When Cu3Au-type Ir3Zr is calculated with vdW-DF2, the elastic constant C44 is 162.2 GPa, the Poisson's ratio (Hill average) is 0.262, the longitudinal speed of sound in a polycrystal is 4.864 km/s, the transverse speed of sound in a polycrystal is 2.763 km/s and the elastic Debye temperature is 356.1 K.
When intermetallic Au2AgSn (P-6m2, #187) is calculated with GGA-PBEsol, the elastic constant C44 is 28.17 GPa, the Drude plasma energy (mean over directions) is 7.046 eV, the Drude plasma energy (in the basal plane) is 7.312 eV, the Drude plasma energy (along c) is 6.482 eV, the resistivity times mean free path, ρλ (mean over directions) is 9.498 10⁻¹⁶ Ω m² and the resistivity times mean free path, ρλ (in the basal plane) is 9.414 10⁻¹⁶ Ω m².
When BeZnS2 (beryllium zinc sulfide) (P-4m2, #115) is calculated with PET-OMAD-S (machine-learned potential), the elastic constant C44 is 60.38 GPa, the Poisson's ratio (Hill average) is 0.269, the longitudinal speed of sound in a polycrystal is 6.472 km/s, the transverse speed of sound in a polycrystal is 3.637 km/s and the elastic Debye temperature is 472.6 K.
Experimentally, SiO2 (P42/mnm) has a C44 of 252 GPa (stishovite (rutile structure), 298 K), a Poisson's ratio of 0.204 (ultrasonic sound velocities), a longitudinal speed of sound of 11.9 km/s (stishovite), a transverse speed of sound of 7.17 km/s (at room temperature, by ultrasonic measurement, on a sintered polycrystal) and a Debye temperature of 1217 K (stishovite, 298 K, from elastic constants, from room-temperature elastic moduli). When stishovite (SiO2) (P42/mnm) is calculated with PET-OMAD-S (machine-learned potential), the elastic constant C44 is 236.2 GPa, the Poisson's ratio (Hill average) is 0.208, the longitudinal speed of sound in a polycrystal is 11.43 km/s, the transverse speed of sound in a polycrystal is 6.935 km/s and the elastic Debye temperature is 1147 K.
When intermetallic Li2PtGa (F-43m, #216) is calculated with GGA-PBEsol, the elastic constant C44 is 67.10 GPa and the Poisson's ratio (Hill average) is 0.326.
When intermetallic TiMo2 (I4/mmm, #139) is calculated with EAM (force field), the elastic constant C44 is 103.5 GPa, the Poisson's ratio (Hill average) is 0.294, the longitudinal speed of sound in a polycrystal is 6.320 km/s, the transverse speed of sound in a polycrystal is 3.413 km/s and the elastic Debye temperature is 449.3 K.
We ran PET-OMAD-S (machine-learned potential) on InAl3As4 (R3m) and found that its elastic constant C44 is 27.74 GPa, its Poisson's ratio (Hill average) is 0.286, its Vickers hardness (empirical estimate) is 4.787 GPa, its longitudinal speed of sound in a polycrystal is 4.982 km/s, its transverse speed of sound in a polycrystal is 2.729 km/s and its elastic Debye temperature is 313.4 K.
When chalcopyrite Ga0.5In0.5As is calculated with SevenNet-0 (machine-learned potential), the elastic constant C44 is 24.87 GPa, the Poisson's ratio (Hill average) is 0.311, the Vickers hardness (empirical estimate) is 3.134 GPa, the longitudinal speed of sound in a polycrystal is 3.805 km/s, the transverse speed of sound in a polycrystal is 1.994 km/s and the elastic Debye temperature is 222.5 K.